DFT results

With MS2, we obtain for Cd1 Sr4 in Pm-3m an E_f of 0.02 eV atom⁻¹. Calculations on CaBeSbH in P3m1 with r2SCAN0 yield a calculated energy band gap of 2.71 eV. Calculations on Cu1 La1 O2 in P63/mmc with WC (remark: without LO-TO splitting) yield a maximum zone-center phonon frequency (no LO-TO splitting) of 700 cm-1. As measured, Cu1 La1 O2 (3-layer polytype, R-3m) has a highest zone-centre phonon of 652 cm⁻¹ (powder, Raman). With BEEF-vdW, we obtain for Bi2 O6 Pd1 Sr1 in R3 an E_f of -1.32 eV atom⁻¹. With PET-MAD-S 1.6 (machine-learned potential), we obtain for Hf3 S8 Sr2 in C2/m an E_f of -2.04 eV atom⁻¹. With LDA, we obtain for Bi1 Se3 Si1 in P-31m an E_f of -0.38 eV atom⁻¹. With GGA-PBEsol, we obtain for Al1 Cl6 Li1 Tl2 in Fm-3m (remark: doubtful) a harmonic mean of the directional hole effective masses of 1.111 m0. With PET-MAD-S 1.6 (machine-learned potential), we obtain for Cd1 Pb4 S2 Se3 in Imm2 a lowest q = 0 optical phonon frequency ν_opt (minus sign if imaginary) of -60.67 cm-1. Calculations on Cd1 Ge1 In2 O6 in R-3 with LDA yield a harmonic mean of the directional hole effective masses of 1.570 m0. With B3PW91, we obtain for Mg6SO3Se2 in P1 a calculated energy band gap of 3.13 eV. Calculations on Cs3 F4 Fr3 H2 in C2/m with r2SCAN+D3(BJ)-ATM (remark: doubtful: it includes the strain energy of another functional's geometry) yield an energy relative to the composition-weighted average of Fr3HF2 and Cs3HF2 in their P-3m1 forms of 0.748 meV/atom. With r²SCAN, we obtain for Mo1 Ni1 Ti2 in P4/mmm a crystal density of 7.134 g/cc, an average nearest-neighbor distance ⟨dNN⟩ of 2.662 Å, a cell parameter a of 3.112 Å, a unit-cell edge length c of 6.019 Å and a mean Ni-site bond distance (CN = 14) of 2.838 Å. Calculations on Rb2MgGeTe4 in I-42m with GGA-PBEsol yield an elastic Debye temperature θD of 144.4 K. With MACE-MPA-0 (machine-learned potential), we obtain for BaSr2Cu3O6 in C2/m an E_f of -1.79 eV atom⁻¹. Calculations on Hg1 Pb3 Se3 Te1 in R3m with GGA-PBEsol (remark: doubtful) yield a static εr of 36.0. With PET-OMat-S (machine-learned potential), we obtain for Ni2 Pt1 W1 in I-4m2 a bulk elastic modulus of 252 GPa.